How well do first-principles methods describe EuNi2P2 (I4/mmm)?

Bulk modulus
- calculated, PBE: 114 GPa
- calculated, r2SCAN: 115 GPa
- experiment: 103 GPa (single crystal, single-crystal XRD in diamond anvil cell)
- experiment: 147.9 GPa (high-pressure powder XRD)

Band gap
- calculated, r2SCAN: 0.00 eV
- calculated, HSE06: 0.00 eV
- calculated, PBE: 0.00 eV
- experiment: 0 eV (ThCr2Si2 type, a metal, no gap)

Volume
- calculated, PBE: 14.8 Å³/atom
- calculated, r2SCAN: 14.63 Å³/atom
- experiment: 14.68 Å³/atom (diffraction)